Simulation summary

At the B3LYP level, monoclinic InGaPAs in No. 8 shows a calculated band gap of 1.11 eV. According to HSE06@PBE, SiS2-type beryllium bromide has a calculated band gap of 6.52 eV. At the hybrid DFT (HSE06) level, a (11-20)-oriented rhombohedral PbSnTe2 surface in No. 166 (d_slab = 4.5 Å) shows a calculated band gap of 1.33 eV. According to HSEsol, a (001)-oriented rock-salt magnesium telluride surface (d_slab = 9.0 Å) has a calculated band gap of 1.14 eV. In experiments on bulk MgTe (phase not stated), the band gap is 3.5 eV (approximate). At the DFT (PBE) level, the (11-20) surface of Ga2AlP2As in P3m1 (5.9 Å film) shows a calculated band gap of 0.49 eV. At the hybrid DFT (HSE06) level, a (001)-cut slab of yttrium monosulfide (approximately 11 Å thick, with Gd on the outermost Y sites) shows a calculated band gap of 0.00 eV. According to DFT (r2SCAN), rhombohedral Pb4CdSTe4 in No. 160 has a calculated band gap of 0.81 eV. According to PBE+rVV10L, a (110)-oriented tetragonal Ta2RuCo surface in No. 123 (d_slab = 8.5 Å) has a calculated band gap of 0.00 eV. According to DFT (r2SCAN), monoclinic InGaO3 has a calculated band gap of 2.34 eV. Experiment gives it a band gap of 3.3 eV (β-Ga2O3 type, approximate). According to r2SCAN+rVV10, a sheet of ReSSe in P-3m1 (1 layer) has a calculated band gap of 0.00 eV. Measurements on bulk ReSSe (alloy, P-1) find an optical gap of 1.39 eV (exciton peak in optical absorption). At the SCC-DFTB+LJ (tight binding) level, a (101)-oriented bct carbon surface in No. 139 (slab thickness 8.6 Å, H-passivated) shows a calculated band gap of 7.11 eV. Experiment gives bulk C (diamond, Fd-3m) a band gap of 5.45 eV. At the DFT-LDA level, a (10-10)-oriented trigonal HfTa2C3 surface in No. 164 (d_slab = 11.0 Å) shows a calculated band gap of 0.00 eV. At the GW (G0W0@PBE) level, trigonal Al2InB3N6 in No. 157 shows a calculated band gap of 4.40 eV. According to HSE06+D3(BJ), a (110)-oriented B1 strontium telluride surface (d_slab = 4.8 Å) has a calculated band gap of 2.96 eV. When bulk SrTe (Fm-3m) is measured, the smallest direct gap is 3.6 eV (optical spectroscopy). According to optB88-vdW, monoclinic TaSnSe2S2 in No. 6 has a calculated band gap of 0.00 eV. At the DFT (PBEsol) level, a (110)-oriented zinc-blende Sn0.5Ge0.5 surface (slab thickness 6.5 Å, H-passivated) shows a calculated band gap of 0.92 eV. According to DFT (PBE), a (010)-oriented orthorhombic TiNbAl4 surface in No. 38 (d_slab = 7.8 Å) has a calculated band gap of 0.00 eV. At the GLLB-SC level, trigonal Cd3Hg3Be5ZnS12 in No. 157 shows a calculated band gap of 1.85 eV. According to DFT (PBE), a (100)-oriented tetragonal LaSbTe surface in No. 129 (d_slab = 11.1 Å) has a calculated band gap of 0.00 eV. According to PBE0@PBE, MgZnO2 in P4/mmm has a calculated band gap of 3.99 eV. Experimentally, Mg0.5Zn0.5O (alloy) has a band gap of 4.5 eV (film, metastable solid solution). At the DFT (PBEsol) level, Ti2AgCu in P4mm shows a calculated band gap of 0.00 eV. According to DFT (PBEsol), double perovskite LiBa2ReO6 in Fm-3m has a calculated band gap of 1.96 eV. At the HSE06@PBE level, a (010)-oriented orthorhombic ordered Ge0.5Sn0.5O2 surface in No. 65 (d_slab = 6.6 Å) shows a calculated band gap of 2.71 eV. According to HSE06@PBE, monoclinic yttrium chloride in No. 12 has a calculated band gap of 6.09 eV.